{"formula": "AgMnP₂S₆", "sg": "C2, No. 5", "xc": "r²SCAN+rVV10", "pressure coefficient of the highest-frequency mode [cm-1/GPa]": 3.9, "Grueneisen coefficient of the highest-lying vibrational mode": 0.17, "lowest mode Grüneisen parameter γi, excluding modes below 50 cm-1": 0.1, "bulk modulus B [GPa]": 25}
{"formula": "marcasite-type FeP2", "sg": "Pnnm", "xc": "DFT (r2SCAN)", "pressure coefficient of the highest-frequency mode [cm-1/GPa]": 3.2, "Grueneisen coefficient of the highest-lying vibrational mode": 1.21, "lowest mode Grüneisen parameter γi, excluding modes below 50 cm-1": 0.45, "bulk modulus B [GPa]": 185}
{"formula": "BaS₃Ta", "sg": "P6₃/mmc, No. 194", "xc": "DFT (r2SCAN)", "pressure coefficient of the highest-frequency mode [cm-1/GPa]": 5.5, "Grueneisen coefficient of the highest-lying vibrational mode": 0.73, "lowest mode Grüneisen parameter γi, excluding modes below 50 cm-1": 0.4, "bulk modulus B [GPa]": 53}
{"formula": "calcite-type BGaO₃", "xc": "DFT (r2SCAN)", "pressure coefficient of the highest-frequency mode [cm-1/GPa]": 4.3, "Grueneisen coefficient of the highest-lying vibrational mode": 0.71, "lowest mode Grüneisen parameter γi, excluding modes below 50 cm-1": -0.08, "bulk modulus B [GPa]": 209}
{"formula": "tetragonal CoLa₂O₄", "sg": "I4/mmm, No. 139", "xc": "r²SCAN+U", "pressure coefficient of the highest-frequency mode [cm-1/GPa]": 8.4, "Grueneisen coefficient of the highest-lying vibrational mode": 1.92, "lowest mode Grüneisen parameter γi, excluding modes below 50 cm-1": 0.73, "bulk modulus B [GPa]": 154}
{"formula": "chalcopyrite As₂BeSn", "sg": "I4̄2d, No. 122", "xc": "DFT (r2SCAN)", "pressure coefficient of the highest-frequency mode [cm-1/GPa]": 12.9, "Grueneisen coefficient of the highest-lying vibrational mode": 1.69, "lowest mode Grüneisen parameter γi, excluding modes below 50 cm-1": -0.7, "bulk modulus B [GPa]": 68}
{"formula": "A15 IrTi₃", "sg": "Pm3̄n, No. 223", "xc": "DFT (r2SCAN)", "pressure coefficient of the highest-frequency mode [cm-1/GPa]": 1.6, "Grueneisen coefficient of the highest-lying vibrational mode": 0.85, "lowest mode Grüneisen parameter γi, excluding modes below 50 cm-1": 0.85, "bulk modulus B [GPa]": 176}
{"formula": "Ti5S8", "sg": "C2/m", "xc": "DFT (r2SCAN)", "pressure coefficient of the highest-frequency mode [cm-1/GPa]": 4.9, "Grueneisen coefficient of the highest-lying vibrational mode": 0.87, "lowest mode Grüneisen parameter γi, excluding modes below 50 cm-1": 0.7, "bulk modulus B [GPa]": 72}
{"formula": "GaS", "sg": "R3m, No. 160", "experiment": "GaS (P63/mmc): bulk modulus 37 GPa", "xc": "r²SCAN+rVV10", "pressure coefficient of the highest-frequency mode [cm-1/GPa]": 5.1, "Grueneisen coefficient of the highest-lying vibrational mode": 0.40, "lowest mode Grüneisen parameter γi, excluding modes below 50 cm-1": 0.17, "bulk modulus B [GPa]": 29}
{"formula": "brownmillerite-type Al₂Ca₂O₅", "xc": "DFT (r2SCAN)", "pressure coefficient of the highest-frequency mode [cm-1/GPa]": 6.0, "Grueneisen coefficient of the highest-lying vibrational mode": 1.13, "lowest mode Grüneisen parameter γi, excluding modes below 50 cm-1": 0.46, "bulk modulus B [GPa]": 155}
{"formula": "Nb5Ga3", "sg": "I4/mcm", "xc": "DFT (r2SCAN)", "pressure coefficient of the highest-frequency mode [cm-1/GPa]": 2.8, "Grueneisen coefficient of the highest-lying vibrational mode": 1.64, "lowest mode Grüneisen parameter γi, excluding modes below 50 cm-1": 1.0, "bulk modulus B [GPa]": 176}
{"formula": "YRu2", "sg": "P63/mmc", "xc": "DFT (r2SCAN)", "remark": "In frozen waves, with the same functional and other k-points, the mode nearest to the one at 4i cm⁻¹ lies at 15, so that frequency is doubtful", "pressure coefficient of the highest-frequency mode [cm-1/GPa]": 3.8, "Grueneisen coefficient of the highest-lying vibrational mode": 2.70, "lowest mode Grüneisen parameter γi, excluding modes below 50 cm-1": -0.5, "bulk modulus B [GPa]": 176}
{"formula": "KMgH3", "sg": "Pm-3m", "xc": "DFT (r2SCAN)", "pressure coefficient of the highest-frequency mode [cm-1/GPa]": 43.5, "Grueneisen coefficient of the highest-lying vibrational mode": 1.35, "lowest mode Grüneisen parameter γi, excluding modes below 50 cm-1": 0.54, "bulk modulus B [GPa]": 38}
{"formula": "O₂₀Sn₇Ti₃", "sg": "Cmmm, No. 65", "xc": "DFT (r2SCAN)", "pressure coefficient of the highest-frequency mode [cm-1/GPa]": 5.8, "Grueneisen coefficient of the highest-lying vibrational mode": 1.61, "lowest mode Grüneisen parameter γi, excluding modes below 50 cm-1": -5.6, "bulk modulus B [GPa]": 212}
{"formula": "BaO₅PdTb₂", "sg": "P4/mbm, No. 127", "xc": "DFT (r2SCAN)", "pressure coefficient of the highest-frequency mode [cm-1/GPa]": 5.9, "Grueneisen coefficient of the highest-lying vibrational mode": 1.22, "lowest mode Grüneisen parameter γi, excluding modes below 50 cm-1": 0.72, "bulk modulus B [GPa]": 148}
{"formula": "BaS₄Y₂", "sg": "Pnma, No. 62", "xc": "r²SCAN+rVV10", "pressure coefficient of the highest-frequency mode [cm-1/GPa]": 5.2, "Grueneisen coefficient of the highest-lying vibrational mode": 1.00, "lowest mode Grüneisen parameter γi, excluding modes below 50 cm-1": -0.9, "bulk modulus B [GPa]": 65}
{"formula": "thortveitite-type In₂O₇Si₂", "xc": "DFT (r2SCAN)", "pressure coefficient of the highest-frequency mode [cm-1/GPa]": 5.4, "Grueneisen coefficient of the highest-lying vibrational mode": 0.79, "lowest mode Grüneisen parameter γi, excluding modes below 50 cm-1": -2.9, "bulk modulus B [GPa]": 168}
{"formula": "Ti5Ga3", "sg": "P63/mcm", "xc": "DFT (r2SCAN)", "pressure coefficient of the highest-frequency mode [cm-1/GPa]": 4.2, "Grueneisen coefficient of the highest-lying vibrational mode": 1.63, "lowest mode Grüneisen parameter γi, excluding modes below 50 cm-1": -0.4, "bulk modulus B [GPa]": 125}
{"formula": "CuInSeS", "sg": "I212121", "xc": "DFT (r2SCAN)", "pressure coefficient of the highest-frequency mode [cm-1/GPa]": 6.6, "Grueneisen coefficient of the highest-lying vibrational mode": 1.47, "lowest mode Grüneisen parameter γi, excluding modes below 50 cm-1": -1.3, "bulk modulus B [GPa]": 67}
{"formula": "CMn₃Zn", "sg": "Pm3̄m, No. 221", "xc": "DFT (r2SCAN)", "pressure coefficient of the highest-frequency mode [cm-1/GPa]": 6.6, "Grueneisen coefficient of the highest-lying vibrational mode": 1.19, "lowest mode Grüneisen parameter γi, excluding modes below 50 cm-1": 0.17, "bulk modulus B [GPa]": 119}
{"formula": "NaCl-type LaS", "experiment": "bulk modulus 89 GPa (powder, synchrotron X-ray diffraction in a diamond anvil cell)", "xc": "r²SCAN+rVV10", "pressure coefficient of the highest-frequency mode [cm-1/GPa]": 5.3, "Grueneisen coefficient of the highest-lying vibrational mode": 1.77, "lowest mode Grüneisen parameter γi, excluding modes below 50 cm-1": 1.77, "bulk modulus B [GPa]": 87}
{"formula": "CrTiNbO6", "sg": "P42nm", "xc": "r²SCAN+U", "pressure coefficient of the highest-frequency mode [cm-1/GPa]": 4.4, "Grueneisen coefficient of the highest-lying vibrational mode": 1.21, "lowest mode Grüneisen parameter γi, excluding modes below 50 cm-1": -5.2, "bulk modulus B [GPa]": 226}
{"formula": "inverse spinel Mg2TiO4", "sg": "Imma", "experiment": "Mg2TiO4 (cubic inverse spinel, Fd-3m): bulk modulus 152 GPa (ultrasonic measurements)", "xc": "DFT (r2SCAN)", "pressure coefficient of the highest-frequency mode [cm-1/GPa]": 4.6, "Grueneisen coefficient of the highest-lying vibrational mode": 1.05, "lowest mode Grüneisen parameter γi, excluding modes below 50 cm-1": 0.15, "bulk modulus B [GPa]": 160}
{"formula": "Ba3Y4O9", "sg": "R32", "xc": "DFT (r2SCAN)", "pressure coefficient of the highest-frequency mode [cm-1/GPa]": 8.0, "Grueneisen coefficient of the highest-lying vibrational mode": 1.32, "lowest mode Grüneisen parameter γi, excluding modes below 50 cm-1": 0.19, "bulk modulus B [GPa]": 110}
{"formula": "tau-boride B₆Ni₂₁Zr₂", "xc": "DFT (r2SCAN)", "pressure coefficient of the highest-frequency mode [cm-1/GPa]": 4.1, "Grueneisen coefficient of the highest-lying vibrational mode": 1.77, "lowest mode Grüneisen parameter γi, excluding modes below 50 cm-1": 1.24, "bulk modulus B [GPa]": 241}
{"formula": "CCdTi₂ MAX phase", "xc": "DFT (r2SCAN)", "pressure coefficient of the highest-frequency mode [cm-1/GPa]": 4.6, "Grueneisen coefficient of the highest-lying vibrational mode": 0.90, "lowest mode Grüneisen parameter γi, excluding modes below 50 cm-1": 0.86, "bulk modulus B [GPa]": 123}
{"formula": "Ba₂NiO₆Ru", "sg": "R3̄m, No. 166", "xc": "r²SCAN+U", "remark": "In frozen waves, with the same functional and other k-points, the mode nearest to the one at 205 cm⁻¹ lies at 217, so that frequency is doubtful; In frozen waves, with the same functional and other k-points, the mode nearest to the one at 485 cm⁻¹ lies at 509, so that frequency is doubtful", "pressure coefficient of the highest-frequency mode [cm-1/GPa]": 4.9, "Grueneisen coefficient of the highest-lying vibrational mode": 0.85, "lowest mode Grüneisen parameter γi, excluding modes below 50 cm-1": 0.32, "bulk modulus B [GPa]": 119}
{"formula": "MgO₆Pt₃", "sg": "Cmmm, No. 65", "xc": "DFT (r2SCAN)", "pressure coefficient of the highest-frequency mode [cm-1/GPa]": 4.8, "Grueneisen coefficient of the highest-lying vibrational mode": 1.38, "lowest mode Grüneisen parameter γi, excluding modes below 50 cm-1": 0.6, "bulk modulus B [GPa]": 211}
{"formula": "N₁₂P₆SeZn₄", "sg": "I4̄3m, No. 217", "xc": "DFT (r2SCAN)", "pressure coefficient of the highest-frequency mode [cm-1/GPa]": 5.4, "Grueneisen coefficient of the highest-lying vibrational mode": 0.79, "lowest mode Grüneisen parameter γi, excluding modes below 50 cm-1": -0.22, "bulk modulus B [GPa]": 166}
{"formula": "PtGe2", "sg": "Pnnm", "xc": "DFT (r2SCAN)", "pressure coefficient of the highest-frequency mode [cm-1/GPa]": 4.0, "Grueneisen coefficient of the highest-lying vibrational mode": 1.90, "lowest mode Grüneisen parameter γi, excluding modes below 50 cm-1": -0.1, "bulk modulus B [GPa]": 118}
{"formula": "monoclinic MoO₄Zn", "xc": "DFT (r2SCAN)", "pressure coefficient of the highest-frequency mode [cm-1/GPa]": 3.5, "Grueneisen coefficient of the highest-lying vibrational mode": 0.58, "lowest mode Grüneisen parameter γi, excluding modes below 50 cm-1": 0.12, "bulk modulus B [GPa]": 145}
{"formula": "Al₂CoZr₆", "sg": "P6̄2m, No. 189", "xc": "DFT (r2SCAN)", "pressure coefficient of the highest-frequency mode [cm-1/GPa]": 4.8, "Grueneisen coefficient of the highest-lying vibrational mode": 1.68, "lowest mode Grüneisen parameter γi, excluding modes below 50 cm-1": -0.4, "bulk modulus B [GPa]": 109}